Simulation summary

Within Boltzmann equation in PET-MAD, on a structure that the potential relaxed and DFT didn't, cubic LiScSn (F-43m) (temperature: 300, grain: 50) is found to have an orientationally averaged κph at T = 300 K from the BTE with MLIP force constants of 36.66 W/mK, a MLIP-BTE lattice thermal conductivity κL in the best-conducting direction at 300 K of 36.66 W/mK, a min. principal κL (300 K, BTE, MLIP) of 36.66 W/mK, a max-to-min anisotropy ratio of the phonon thermal conductivity at 300 K from BTE calculations with a machine-learned force field of 1.00, a directionally averaged lattice thermal conductivity κL of the isotopically pure crystal at 300 K from the phonon BTE with an ML potential of 38.43 W/mK and a MLIP-predicted mean relative line width of the phonon modes at 300 K from the Peierls-Boltzmann equation of 1.01 %.
Experiment gives AlN (P63mc) a thermal conductivity of 180 W/(m K) (ceramic, sintered). aluminum nitride (AlN) (temperature: 300) was studied in Boltzmann equation in PET-MAD, on a structure that the potential relaxed and DFT didn't, where its orientationally averaged κph at T = 300 K from the BTE with MLIP force constants equals 284.59 W/mK, its MLIP-BTE lattice thermal conductivity κL in the best-conducting direction at 300 K equals 286.62 W/mK, its min. principal κL (300 K, BTE, MLIP) equals 280.54 W/mK, its max-to-min anisotropy ratio of the phonon thermal conductivity at 300 K from BTE calculations with a machine-learned force field equals 1.02, its directionally averaged lattice thermal conductivity κL of the isotopically pure crystal at 300 K from the phonon BTE with an ML potential equals 284.84 W/mK and its MLIP-predicted mean relative line width of the phonon modes at 300 K from the Peierls-Boltzmann equation equals 0.21 %.
In the lab, HfSiO4 (I41/amd) shows a thermal conductivity of 11 W/(m K) (polycrystal, 295 K). Within Boltzmann equation in PET-MAD, on a structure that the potential relaxed and DFT didn't, tetragonal hafnium orthosilicate (HfSiO4) (I41/amd) (temperature: 300) is found to have an orientationally averaged κph at T = 300 K from the BTE with MLIP force constants of 21.54 W/mK, a MLIP-BTE lattice thermal conductivity κL in the best-conducting direction at 300 K of 26.93 W/mK, a min. principal κL (300 K, BTE, MLIP) of 18.84 W/mK, a max-to-min anisotropy ratio of the phonon thermal conductivity at 300 K from BTE calculations with a machine-learned force field of 1.43, a directionally averaged lattice thermal conductivity κL of the isotopically pure crystal at 300 K from the phonon BTE with an ML potential of 21.70 W/mK and a MLIP-predicted mean relative line width of the phonon modes at 300 K from the Peierls-Boltzmann equation of 0.95 %.
orthorhombic MgNiMnO4 (Imma) (temperature: 300) was studied in Boltzmann equation in PET-OMat, on a structure that the potential relaxed and DFT didn't, where its orientationally averaged κph at T = 300 K from the BTE with MLIP force constants equals 11.18 W/mK, its MLIP-BTE lattice thermal conductivity κL in the best-conducting direction at 300 K equals 14.52 W/mK, its min. principal κL (300 K, BTE, MLIP) equals 9.35 W/mK, its max-to-min anisotropy ratio of the phonon thermal conductivity at 300 K from BTE calculations with a machine-learned force field equals 1.55, its directionally averaged lattice thermal conductivity κL of the isotopically pure crystal at 300 K from the phonon BTE with an ML potential equals 11.38 W/mK and its MLIP-predicted mean relative line width of the phonon modes at 300 K from the Peierls-Boltzmann equation equals 1.51 %.
LiNbO2 (P63/mmc) (temperature: 300, grain: 20) was studied in Boltzmann equation in PET-MAD, on a structure that the potential relaxed and DFT didn't, where its orientationally averaged κph at T = 300 K from the BTE with MLIP force constants equals 13.65 W/mK, its MLIP-BTE lattice thermal conductivity κL in the best-conducting direction at 300 K equals 18.01 W/mK, its min. principal κL (300 K, BTE, MLIP) equals 4.94 W/mK, its max-to-min anisotropy ratio of the phonon thermal conductivity at 300 K from BTE calculations with a machine-learned force field equals 3.65, its directionally averaged lattice thermal conductivity κL of the isotopically pure crystal at 300 K from the phonon BTE with an ML potential equals 13.73 W/mK and its MLIP-predicted mean relative line width of the phonon modes at 300 K from the Peierls-Boltzmann equation equals 2.48 %.
Experiment gives YVO4 (I41/amd) a thermal conductivity of 12.1 W/(m K) (along c, 295 K, quasi-one-dimensional flash method). Within Boltzmann equation in PET-MAD, on a structure that the potential relaxed and DFT didn't, YVO4 (I41/amd) (temperature: 300) is found to have an orientationally averaged κph at T = 300 K from the BTE with MLIP force constants of 9.21 W/mK, a MLIP-BTE lattice thermal conductivity κL in the best-conducting direction at 300 K of 12.93 W/mK, a min. principal κL (300 K, BTE, MLIP) of 7.35 W/mK, a max-to-min anisotropy ratio of the phonon thermal conductivity at 300 K from BTE calculations with a machine-learned force field of 1.76, a directionally averaged lattice thermal conductivity κL of the isotopically pure crystal at 300 K from the phonon BTE with an ML potential of 9.23 W/mK and a MLIP-predicted mean relative line width of the phonon modes at 300 K from the Peierls-Boltzmann equation of 1.81 %.
trigonal LiGa3SnP4 (P3m1) (temperature: 300) was studied in Boltzmann equation in PET-MAD, on a structure that the potential relaxed and DFT didn't, where its orientationally averaged κph at T = 300 K from the BTE with MLIP force constants equals 15.29 W/mK, its MLIP-BTE lattice thermal conductivity κL in the best-conducting direction at 300 K equals 21.30 W/mK, its min. principal κL (300 K, BTE, MLIP) equals 3.25 W/mK, its max-to-min anisotropy ratio of the phonon thermal conductivity at 300 K from BTE calculations with a machine-learned force field equals 6.55, its directionally averaged lattice thermal conductivity κL of the isotopically pure crystal at 300 K from the phonon BTE with an ML potential equals 16.15 W/mK and its MLIP-predicted mean relative line width of the phonon modes at 300 K from the Peierls-Boltzmann equation equals 1.25 %.
Within Boltzmann equation in PET-MAD, on a structure that the potential relaxed and DFT didn't, monoclinic BiBO (BiB3O6) (C2) (temperature: 300) is found to have an orientationally averaged κph at T = 300 K from the BTE with MLIP force constants of 4.36 W/mK, a MLIP-BTE lattice thermal conductivity κL in the best-conducting direction at 300 K of 7.58 W/mK, a min. principal κL (300 K, BTE, MLIP) of 2.14 W/mK, a max-to-min anisotropy ratio of the phonon thermal conductivity at 300 K from BTE calculations with a machine-learned force field of 3.54, a directionally averaged lattice thermal conductivity κL of the isotopically pure crystal at 300 K from the phonon BTE with an ML potential of 4.42 W/mK and a MLIP-predicted mean relative line width of the phonon modes at 300 K from the Peierls-Boltzmann equation of 4.03 %.
Within Boltzmann equation in PET-MAD, on a structure that the potential relaxed and DFT didn't, tetragonal Ag2InGaTe4 (I-4) (temperature: 300) is found to have an orientationally averaged κph at T = 300 K from the BTE with MLIP force constants of 1.97 W/mK, a MLIP-BTE lattice thermal conductivity κL in the best-conducting direction at 300 K of 1.99 W/mK, a min. principal κL (300 K, BTE, MLIP) of 1.94 W/mK, a max-to-min anisotropy ratio of the phonon thermal conductivity at 300 K from BTE calculations with a machine-learned force field of 1.02, a directionally averaged lattice thermal conductivity κL of the isotopically pure crystal at 300 K from the phonon BTE with an ML potential of 1.98 W/mK and a MLIP-predicted mean relative line width of the phonon modes at 300 K from the Peierls-Boltzmann equation of 3.63 %.
Within Boltzmann equation in PET-MAD, on a structure that the potential relaxed and DFT didn't, cubic CsCuTeSe3 (P213) (temperature: 300) is found to have an orientationally averaged κph at T = 300 K from the BTE with MLIP force constants of 0.18 W/mK, a MLIP-BTE lattice thermal conductivity κL in the best-conducting direction at 300 K of 0.18 W/mK, a min. principal κL (300 K, BTE, MLIP) of 0.18 W/mK, a max-to-min anisotropy ratio of the phonon thermal conductivity at 300 K from BTE calculations with a machine-learned force field of 1.00, a directionally averaged lattice thermal conductivity κL of the isotopically pure crystal at 300 K from the phonon BTE with an ML potential of 0.18 W/mK and a MLIP-predicted mean relative line width of the phonon modes at 300 K from the Peierls-Boltzmann equation of 7.71 %.
Within Boltzmann equation in PET-MAD, on a structure that the potential relaxed and DFT didn't, cubic zinc germanate (Zn2GeO4) (Fd-3m) (temperature: 300) is found to have an orientationally averaged κph at T = 300 K from the BTE with MLIP force constants of 11.49 W/mK, a MLIP-BTE lattice thermal conductivity κL in the best-conducting direction at 300 K of 11.49 W/mK, a min. principal κL (300 K, BTE, MLIP) of 11.49 W/mK, a max-to-min anisotropy ratio of the phonon thermal conductivity at 300 K from BTE calculations with a machine-learned force field of 1.00, a directionally averaged lattice thermal conductivity κL of the isotopically pure crystal at 300 K from the phonon BTE with an ML potential of 11.76 W/mK and a MLIP-predicted mean relative line width of the phonon modes at 300 K from the Peierls-Boltzmann equation of 2.62 %.
tetragonal RbBaSr3MgSbTe4 (P4/nmm) (temperature: 300) was studied in Boltzmann equation in PET-MAD, on a structure that the potential relaxed and DFT didn't, where its orientationally averaged κph at T = 300 K from the BTE with MLIP force constants equals 3.53 W/mK, its MLIP-BTE lattice thermal conductivity κL in the best-conducting direction at 300 K equals 4.55 W/mK, its min. principal κL (300 K, BTE, MLIP) equals 1.49 W/mK, its max-to-min anisotropy ratio of the phonon thermal conductivity at 300 K from BTE calculations with a machine-learned force field equals 3.06, its directionally averaged lattice thermal conductivity κL of the isotopically pure crystal at 300 K from the phonon BTE with an ML potential equals 3.60 W/mK and its MLIP-predicted mean relative line width of the phonon modes at 300 K from the Peierls-Boltzmann equation equals 1.49 %.
As measured, Mg3Sb2 (P-3m1) has a thermal conductivity of 1.4 W/(m K) (300 K). Within Boltzmann equation in PET-MAD, on a structure that the potential relaxed and DFT didn't, trigonal magnesium antimonide (Mg3Sb2) (P-3m1) (temperature: 300) is found to have an orientationally averaged κph at T = 300 K from the BTE with MLIP force constants of 1.36 W/mK, a MLIP-BTE lattice thermal conductivity κL in the best-conducting direction at 300 K of 1.52 W/mK, a min. principal κL (300 K, BTE, MLIP) of 1.28 W/mK, a max-to-min anisotropy ratio of the phonon thermal conductivity at 300 K from BTE calculations with a machine-learned force field of 1.19, a directionally averaged lattice thermal conductivity κL of the isotopically pure crystal at 300 K from the phonon BTE with an ML potential of 1.37 W/mK and a MLIP-predicted mean relative line width of the phonon modes at 300 K from the Peierls-Boltzmann equation of 6.31 %.
tetragonal MgZnO2 (P-4m2) (temperature: 300) was studied in Boltzmann equation in PET-MAD, on a structure that the potential relaxed and DFT didn't, where its orientationally averaged κph at T = 300 K from the BTE with MLIP force constants equals 39.94 W/mK, its MLIP-BTE lattice thermal conductivity κL in the best-conducting direction at 300 K equals 43.98 W/mK, its min. principal κL (300 K, BTE, MLIP) equals 31.86 W/mK, its max-to-min anisotropy ratio of the phonon thermal conductivity at 300 K from BTE calculations with a machine-learned force field equals 1.38, its directionally averaged lattice thermal conductivity κL of the isotopically pure crystal at 300 K from the phonon BTE with an ML potential equals 43.47 W/mK and its MLIP-predicted mean relative line width of the phonon modes at 300 K from the Peierls-Boltzmann equation equals 0.85 %.
tetragonal Sr2ZnN2 (I4/mmm) (temperature: 300) was studied in Boltzmann equation in PET-MAD, on a structure that the potential relaxed and DFT didn't, where its orientationally averaged κph at T = 300 K from the BTE with MLIP force constants equals 5.68 W/mK, its MLIP-BTE lattice thermal conductivity κL in the best-conducting direction at 300 K equals 6.16 W/mK, its min. principal κL (300 K, BTE, MLIP) equals 5.44 W/mK, its max-to-min anisotropy ratio of the phonon thermal conductivity at 300 K from BTE calculations with a machine-learned force field equals 1.13, its directionally averaged lattice thermal conductivity κL of the isotopically pure crystal at 300 K from the phonon BTE with an ML potential equals 5.80 W/mK and its MLIP-predicted mean relative line width of the phonon modes at 300 K from the Peierls-Boltzmann equation equals 2.40 %.
LaAc3Al4O12 (Im-3m) (temperature: 300, grain: 20) was studied in Boltzmann equation in PET-MAD, on a structure that the potential relaxed and DFT didn't, where its orientationally averaged κph at T = 300 K from the BTE with MLIP force constants equals 12.87 W/mK, its MLIP-BTE lattice thermal conductivity κL in the best-conducting direction at 300 K equals 12.87 W/mK, its min. principal κL (300 K, BTE, MLIP) equals 12.87 W/mK, its max-to-min anisotropy ratio of the phonon thermal conductivity at 300 K from BTE calculations with a machine-learned force field equals 1.00, its directionally averaged lattice thermal conductivity κL of the isotopically pure crystal at 300 K from the phonon BTE with an ML potential equals 12.88 W/mK and its MLIP-predicted mean relative line width of the phonon modes at 300 K from the Peierls-Boltzmann equation equals 1.70 %.